| Compound | Space group | experimental value | Functional | Cell volume per atom [Å3/atom] |
|---|---|---|---|---|
| NbPt<sub>2</sub> | Immm | volume 15.60 Å³/atom (diffraction) | r2SCAN+rVV10 | 15.7 |
| AlCa<sub>2</sub>NbO<sub>6</sub> | R3 | - | DFT (r2SCAN) | 12.1 |